Simulation summary

Within r2SCAN, rhombohedral ordered Cd0.8Zn0.2Se0.4Te0.6 in R3m is found to have a theoretical direct gap E_g,dir of 0.724 eV.

HfPd3Au2 in Cmmm was studied in RPA@PBEsol (remark: doubtful: it includes the strain energy of another functional's geometry), where its formation enthalpy equals -0.60 eV atom⁻¹.

trigonal PtZrSe3Te in P3m1 was studied in r2SCAN+rVV10, where its mass density equals 7.332 g/cc, its average nearest-neighbour interatomic distance equals 2.635 Å, its a-axis length equals 3.787 Å, its lattice parameter c equals 11.87 Å and its mean Pt-site bond distance (CN = 6) equals 2.527 Å.

Within PBEsol, tetragonal ordered CsK0.5Rb0.5S in P-4m2 is found to have a mean atomic volume of 39.5 A^3/atom.

Within PBEsol+DMFT, Ti2W3 in R-3m (+1% biaxial strain in the (0001) plane) is found to have a highest long-lived on-site d-electron moment in the paramagnetic (PM) phase of 0.176 μB, a max. instantaneous d moment of 1.609 μB and an effective mass enhancement of 1.116.

Within LDA, rock salt cadmium sulphide in Fm-3m ((110)-plane biaxial strain: +1%, cell clamped out of plane) is found to have a ΔE vs. the undeformed cell of 2.285 meV per atom and an average in-plane stress (tensile positive) of 1.851 GPa.

Within PBEsol, Al2PSb in C2/m is found to have a density of states within about 0.2 eV of the Fermi energy of 0.366 states/eV per atom and a mean Fermi speed of 8.739 10⁵ m/s.

L10 PtMn (-0.8% axial strain in the [001] direction) was studied in PBEsol (remark: doubtful: the run may have ended in a false, metastable or unconverged electronic or spin state), where its density of states within about 0.4 eV of the Fermi energy equals 0.629 states/eV per atom, its largest normal-mode wavenumber at the simulation cell's Brillouin-zone center equals 238.9 1/cm and its largest atomic spin magnetic moment equals 3.502 μB. Measurements on unstrained PtMn (P4/mmm) find an ordered moment of 4.3 μB (powder, for Mn, 295 K, neutron diffraction).

CsCl-type ruthenium aluminide was studied in r2SCAN+SOC, where its mean atomic volume equals 13.3 A^3/atom. As measured, RuAl (Pm-3m) has a volume of 13.39 Å³/atom (diffraction).

rhombohedral BaLuTe2 in R-3m (with the lattice vectors of BaLaTe2) was studied in r2SCAN, where its average nearest-neighbour interatomic distance equals 3.280 Å and its mean Lu-site bond distance (CN = 6) equals 3.176 Å.

tetragonal Sr2MnSnO6 in I4/m ((001)-plane biaxial strain: +2.4%, cell clamped out of plane) was studied in HSE06, where its net magnetization equals 0.30 μB per atom.

cubic MgZrIrCu in F-43m was studied in HISS, where its lowest optical phonon frequency at Γ (imaginary shown as negative) equals 112.3 1/cm.

Within r2SCAN, tetragonal AgSc2AsSe2 in I-4m2 (+2% axial strain in the [100] direction) is found to have a lowest optical phonon frequency at Γ (imaginary shown as negative) of 29.59 1/cm, a ⟨ε_∞⟩ of 6.902 and a mean long-wavelength refractive index of 2.627.

Within PBEsol, rhombohedral ordered Hg0.75Zn0.25Se in R3m ((11-20) in-plane biaxial strain of +2%) is found to have a ΔE vs. the undeformed cell of 5.486 meV per atom and an average in-plane stress (tensile positive) of 1.633 GPa.

hexagonal BaAuGe in P-6m2 was studied in r2SCAN, where its density of states within about 0.2 eV of the Fermi energy equals 0.818 states/eV per atom, its mean Fermi speed equals 3.545 10⁵ m/s, its intraband plasma frequency ω_p (isotropic average) equals 4.154 eV, its basal-plane Drude plasma energy ħω_p equals 4.946 eV, its Drude plasma frequency for light polarized along c equals 1.687 eV and its (ρλ)_avg over directions equals 17.20 10⁻¹⁶ Ω m².

Within HSE03, monoclinic MoAl2 in P2/m (with the lattice vectors of TiAl2) is found to have a density of states within about 0.2 eV of the Fermi energy of 0.612 states/eV per atom.